Computed values

Task: estimate the GGA-PBEsol result for FeMn3PtNi3 in P-4m2.
Answer: density of states within about 0.2 eV of the Fermi energy 1.022 states/eV per atom, spin polarization near the Fermi level 17.18 % and max. atomic spin moment ms 3.120 μ_B

Q: What does WC give for Hf4PtMg in C2/m?
A: The density of states within about 0.2 eV of the Fermi energy is 0.657 states/eV per atom.

Task: estimate the vdW-DF2 result for tetragonal strontium nickel tin hydride SrNiSnH in P4/nmm, tetragonal (-1.2% biaxial strain in the (100) plane).
Answer: density of states within about 0.2 eV of the Fermi energy 0.343 states/eV per atom

Task: estimate the revTPSS result for MnPtAs in P42/mmc.
Answer: density of states within about 0.2 eV of the Fermi energy 0.411 states/eV per atom, spin polarization near the Fermi level -5.84 % and max. atomic spin moment ms 4.091 μ_B

Task: estimate the LDA result for trigonal Pt-Cu compound PtCu in P3m1, trigonal (+2.25% biaxial strain in the (0001) plane, other dimensions held).
Answer: density of states within about 0.2 eV of the Fermi energy 0.594 states/eV per atom, energy relative to the unstrained structure 22.40 meV atom⁻¹ and average in-plane stress (σxx + σyy)/2 (tensile > 0) 11.52 GPa

Q: What does GGA-PBE give for trigonal Nb-W-Mo compound NbWMo in P3m1, trigonal?
A: The density of states within about 0.2 eV of the Fermi energy is 0.489 states/eV per atom and the mean Fermi velocity ⟨vF⟩ is 7.798 10⁵ m/s.

Task: estimate the r²SCAN result for a sheet of Ti2Te3S.
Answer: density of states within about 0.2 eV of the Fermi energy 0.475 states/eV per atom

Q: What does revPBE+D3(BJ) give for LiIn in Pm-3m (on the lattice of LiPb)?
A: The density of states within about 0.2 eV of the Fermi energy is 0.336 states/eV per atom, the mean Fermi velocity ⟨vF⟩ is 12.08 10⁵ m/s, the Voigt–Reuss–Hill shear modulus is 14.23 GPa, the Hill Young's modulus EH is 33.92 GPa, the single-crystal elastic constant C11 is 24.35 GPa and the single-crystal elastic constant C12 is 15.36 GPa.

Q: What does LDA give for TaNb3VN5 in R3m (at 4 GPa)?
A: The density of states within about 0.2 eV of the Fermi energy is 0.534 states/eV per atom.

Task: estimate the r²SCAN result for B2 MnNi (on the lattice of NiGa).
Answer: density of states within about 0.2 eV of the Fermi energy 0.573 states/eV per atom, mean Fermi velocity ⟨vF⟩ 3.878 10⁵ m/s, spin polarization near the Fermi level -43.79 % and max. atomic spin moment ms 3.684 μ_B

Q: What does GGA-PBE give for purple plague (Al₂Au) (-1.5% uniaxial strain along [001])?
A: The density of states within about 0.2 eV of the Fermi energy is 0.306 states/eV per atom, the mean Fermi velocity ⟨vF⟩ is 10.80 10⁵ m/s, the energy relative to the unstrained structure is 0.959 meV atom⁻¹ and the applied uniaxial stress (σ > 0 for tension) is -1.083 GPa.

Q: What does GGA-PBE give for rhombohedral Au-In compound AuIn in R-3m, rhombohedral?
A: The density of states within about 0.2 eV of the Fermi energy is 0.348 states/eV per atom and the mean Fermi velocity ⟨vF⟩ is 12.97 10⁵ m/s.

Task: estimate the rev-vdW-DF2 result for hexagonal Be in P6₃/mmc, hexagonal.
Answer: density of states within about 0.2 eV of the Fermi energy 0.067 states/eV per atom, Voigt–Reuss–Hill shear modulus 152.7 GPa, Hill Young's modulus EH 322.8 GPa, single-crystal elastic constant C11 299.7 GPa, single-crystal elastic constant C12 29.93 GPa and single-crystal elastic constant C13 16.94 GPa
When it is measured, the shear modulus is 138 GPa (polycrystal, 298 K), the Young's modulus is 287 GPa (hcp), the C11 is 292.3 GPa (hcp, single crystal, 298 K), the C12 is 26.7 GPa (single crystal, 298 K, adiabatic) and the C13 is 14 GPa (single crystal, 300 K).

Q: What does SCAN give for rutile VO₂ in P4₂/mnm, tetragonal (+1% biaxial strain in the (001) plane) (remark: doubtful)?
A: The density of states within about 0.2 eV of the Fermi energy is 0.829 states/eV per atom.

Task: estimate the SCAN result for trigonal MoHfS₂Te₂ in P3m1, trigonal (+0.8% biaxial strain in the (0001) plane).
Answer: density of states within about 0.2 eV of the Fermi energy 0.324 states/eV per atom

Task: estimate the RPBE result for monoclinic Mn-Co-Ni compound Mn₂CoNi in P2/m, monoclinic.
Answer: density of states within about 0.2 eV of the Fermi energy 1.591 states/eV per atom and mean Fermi velocity ⟨vF⟩ 2.545 10⁵ m/s

Task: estimate the GGA-PBE result for orthorhombic W-Nb-Mo compound WNbMo₂ in Imm2, orthorhombic.
Answer: density of states within about 0.2 eV of the Fermi energy 0.467 states/eV per atom and mean Fermi velocity ⟨vF⟩ 7.571 10⁵ m/s

Q: What does GGA-PBEsol give for hexagonal hafnium nitride HfN in P6₃/mmc, hexagonal?
A: The density of states within about 0.2 eV of the Fermi energy is 0.253 states/eV per atom, the Voigt–Reuss–Hill shear modulus is 175.0 GPa, the Hill Young's modulus EH is 436.1 GPa, the single-crystal elastic constant C11 is 556.5 GPa, the single-crystal elastic constant C12 is 156.3 GPa and the single-crystal elastic constant C13 is 142.1 GPa.
Experimentally, HfN (Fm-3m) has a Young's modulus of 420 GPa (ceramic, 298 K, stoichiometric, porosity unknown). Experimentally, HfN (cubic, Fm-3m) has a shear modulus of 202 GPa.

Q: What does GGA-PBE give for cubic Mo-Ir compound Mo₂Ir in Fm-3m, cubic?
A: The density of states within about 0.2 eV of the Fermi energy is 1.018 states/eV per atom and the mean Fermi velocity ⟨vF⟩ is 3.647 10⁵ m/s.

Q: What does r2SCAN+rVV10 give for monoclinic NbMoCN in Pm, monoclinic?
A: The density of states within about 0.2 eV of the Fermi energy is 0.470 states/eV per atom.

Task: estimate the LDA result for orthorhombic ordered Sn₀.₅Ge₀.₅Te in Pmn2₁, orthorhombic.
Answer: density of states within about 0.2 eV of the Fermi energy 0.075 states/eV per atom

Task: estimate the GGA-PBE result for MnCrP2 in P-3m1.
Answer: density of states within about 0.2 eV of the Fermi energy 0.610 states/eV per atom, mean Fermi velocity ⟨vF⟩ 2.863 10⁵ m/s, spin polarization near the Fermi level -6.04 % and max. atomic spin moment ms 1.526 μ_B

Task: estimate the GFN1-xTB (tight binding) result for hexagonal Ge₃C in P6₃mc, hexagonal (+0.75% biaxial strain in the (0001) plane).
Answer: density of states within about 0.2 eV of the Fermi energy 0.124 states/eV per atom, energy relative to the unstrained structure 1.122 meV atom⁻¹ and average in-plane stress (σxx + σyy)/2 (tensile > 0) 1.263 GPa

Q: What does WC give for cubic Li-La-Cd compound Li₂LaCd in Fm-3m, cubic (on the lattice of Li2LaIn)?
A: The density of states within about 0.2 eV of the Fermi energy is 1.148 states/eV per atom and the mean Fermi velocity ⟨vF⟩ is 2.631 10⁵ m/s.

Q: What does GGA-PBEsol give for Au (at 16 GPa)?
A: The density of states within about 0.2 eV of the Fermi energy is 0.271 states/eV per atom, the mean Fermi velocity ⟨vF⟩ is 13.71 10⁵ m/s, the intraband plasma frequency ωp (isotropic average) is 9.270 eV and the direction-averaged ρλ is 7.971 10⁻¹⁶ Ω m².
Experimentally, Au (Fm-3m) at ambient pressure has a plasma energy of 9.03 eV (Drude fit by eye to infrared optical constants).

Q: What does r²SCAN give for monoclinic Zr₅C₂N₃ in C2/m, monoclinic (on the lattice of Ti5C2N3)?
A: The density of states within about 0.2 eV of the Fermi energy is 0.212 states/eV per atom.

Task: estimate the GGA-PBE result for hexagonal tantalum molybdenum sulfide TaMoS₄ in P-6m2, hexagonal.
Answer: density of states within about 0.2 eV of the Fermi energy 0.387 states/eV per atom

Task: estimate the GGA-PBEsol result for rhombohedral lithium actinium mercury germanide LiAc₄HgGe₂ in R-3m, rhombohedral (+3% uniaxial strain along [0001], other dimensions held).
Answer: density of states within about 0.2 eV of the Fermi energy 0.942 states/eV per atom, energy relative to the unstrained structure 5.670 meV atom⁻¹ and applied uniaxial stress (σ > 0 for tension) 1.960 GPa

Q: What does LDA give for a free-standing 2D crystal of ZrSeTe?
A: The density of states within about 0.2 eV of the Fermi energy is 0.255 states/eV per atom and the average in-plane Young's modulus of the sheet is 52.19 N/m.

Q: What does LDA give for orthorhombic titanium vanadium nitride TiVN₂ in Pmm2, orthorhombic?
A: The density of states within about 0.2 eV of the Fermi energy is 0.791 states/eV per atom and the mean Fermi velocity ⟨vF⟩ is 2.135 10⁵ m/s.

Q: What does TPSS give for rock-salt WN?
A: The density of states within about 0.2 eV of the Fermi energy is 0.661 states/eV per atom and the mean Fermi velocity ⟨vF⟩ is 8.034 10⁵ m/s.

Task: estimate the AM05 result for PtGe2 in P6/mmm.
Answer: density of states within about 0.2 eV of the Fermi energy 0.678 states/eV per atom and mean Fermi velocity ⟨vF⟩ 6.126 10⁵ m/s